Calculated properties

| Crystal | Symmetry | System | Method | Remark | Result | experimental value |
|---|---|---|---|---|---|---|
| Mg4S2SeTe | P-4m2 | - | HSE06 hybrid DFT | - | calculated band gap 2.47 eV | - |
| CuNbO3 | P21/c | -2% equibiaxial strain in (001) | HLE16 | - | median optical excitation energy 3.846 eV | - |
| α-arsenic(III) telluride | - | +3% strain applied along the [001] axis | r2SCAN+D3(BJ) | - | maximum first-shell As–neighbour separation r_max 3.007 Å; average lateral strain -0.515 % | - |
| CoZr4N5 | I4/m | magnetic ordering: ferromagnetic | OFR2 | doubtful: it includes the strain energy of another functional's geometry | formation energy -1.60 eV/atom | - |
| rock-salt yttrium mononitride | Fm-3m | +0.75% strain applied along the [001] axis | DFT-LDA | - | atomic volume 14.1 A^3/atom | unstrained YN (Fm-3m): volume = 14.65 Å³/atom (diffraction) |
| Ga5NSb4 | Imm2 | - | DFT-LDA | doubtful: it includes the strain energy of another functional's geometry | formation energy -0.09 eV/atom | - |
| HfPd9Sn2 | P4/mmm | - | r2SCAN meta-GGA | - | K0 174 GPa | - |
| Bi2Ge2O7 | Fd-3m | - | DFT-LDA | - | calculated Eg (direct) 2.866 eV | - |
| TiRh2Al5 | Cm | +1.6% strain applied along the [001] axis | r2SCAN+D3(BJ) | - | atomic volume 14.6 A^3/atom | - |
| SrLa2FeO5 | I4/mcm | - | r2SCAN meta-GGA | - | calculated band gap on the k-point mesh, which may exceed the true gap (0 if below 0.1 eV) 0.14 eV | - |
| V3Si5Ge | C2 | - | r2SCAN meta-GGA | - | formation energy -0.39 eV/atom | - |
| U2NiZnSn2 | P-6m2 | +3% biaxial strain in the (0001) plane | HSE06 hybrid DFT | - | density of electronic states g(E) within roughly 0.2 eV on either side of the Fermi level 0.609 states/eV per atom; spin polarisation in the vicinity of the Fermi level 22.09 % | - |
| MgLaCuAsP | Cm | - | HSEsol | - | calculated band gap 0.93 eV | - |
| GaAl7P2As6 | Pm | - | PET-MAD-S 1.6+D3(BJ) (machine-learned potential) | - | atomic volume 22.0 A^3/atom | - |
| MgAl2O4 | Cmcm | - | evGW0@r2SCAN | - | calculated Eg (direct) 8.562 eV | - |
| RbMg4Sb3 | P4/mmm | +1% strain applied along the [001] axis | r2SCAN+D4 | - | orientationally averaged effective hole mass (harmonic average) 0.561 m0; energy difference ΔE with respect to the unstrained lattice 0.321 meV atom⁻¹; uniaxial tensile stress (negative in compression) 0.331 GPa | - |
| Hg3Zn5S6Te2 | P3m1 | +1% strain applied along the [0001] axis | revPBE0 | - | atomic volume 24.9 A^3/atom | - |
| BaBiTe2F | C2/m | - | SCAN0 | - | calculated Eg (direct) 1.949 eV | - |
| 4Hb-tantalum(IV) sulfide | - | +3% strain applied along the [1-100] axis | rev-vdW-DF2 | - | density of electronic states g(E) within roughly 0.4 eV on either side of the Fermi level 0.539 states/eV per atom; energy difference ΔE with respect to the unstrained lattice 8.777 meV atom⁻¹; uniaxial tensile stress (negative in compression) 4.845 GPa | - |
| gray As | R-3m | +3% uniaxial strain along [11-20] | HSE06+D3(BJ) | - | energy difference ΔE with respect to the unstrained lattice 7.061 meV atom⁻¹; uniaxial tensile stress (negative in compression) 3.755 GPa | - |
| CuInSn | F-43m | - | DFT (PBEsol) | without LO-TO splitting | highest Γ-point phonon frequency 151 cm-1 | - |
| B-tantalum(V) oxide | - | +0.5% equibiaxial strain in (001) | HSE06 hybrid DFT | - | atomic volume 12.1 A^3/atom | unstrained Ta2O5 (Pmmm): volume = 12.73 Å³/atom (diffraction) |
| YCo2NiGa4 | R-3m | -1% uniaxial strain along [0001] | r2SCAN meta-GGA | - | density of electronic states g(E) within roughly 0.2 eV on either side of the Fermi level 0.524 states/eV per atom; energy difference ΔE with respect to the unstrained lattice 0.707 meV atom⁻¹; uniaxial tensile stress (negative in compression) -1.525 GPa | - |
| C10H14O4Pt | P-1 | at 4 GPa | HSE06+D3(BJ) | - | atomic volume 7.7 A^3/atom | C10H14O4Pt (P-1) at ambient pressure: volume = 9.54 Å³/atom (200 K, diffraction) |
| YZnAl | P63/mmc | - | HSE06 hybrid DFT | - | density of electronic states g(E) within roughly 0.4 eV on either side of the Fermi level 0.463 states/eV per atom | - |
| La2CoN3 | Immm | - | DFT (PBEsol) | - | net spin moment 0.32 Bohr magnetons per atom | - |
| BeMg3SeTe3 | Amm2 | - | HSE12s | - | calculated Eg (direct) 2.930 eV | - |
| UAgSb2 | P4/nmm | - | DFT (PBEsol) | - | density of electronic states g(E) within roughly 0.2 eV on either side of the Fermi level 1.890 states/eV per atom; spin polarisation in the vicinity of the Fermi level 88.36 %; Hill shear modulus 41.85 GPa; Hill-averaged Young's modulus 108.3 GPa; C11 134.7 GPa; C12 87.73 GPa | - |
| Zn2OCl2 | Fddd | +1% strain applied along the [001] axis | HSE06 hybrid DFT | - | calculated band gap 3.88 eV | - |
| Ca3SnGe5P6 | Cm | - | PET-OMat-S (machine-learned potential) | - | formation energy -0.46 eV/atom | - |
| Pt2NiCuAl6 | P3m1 | - | optPBE-vdW | - | atomic volume 15.5 A^3/atom | - |
| RbHg2GaTe4 | I222 | - | vdW-DF-cx | doubtful: it includes the strain energy of another functional's geometry | formation energy -0.39 eV/atom | - |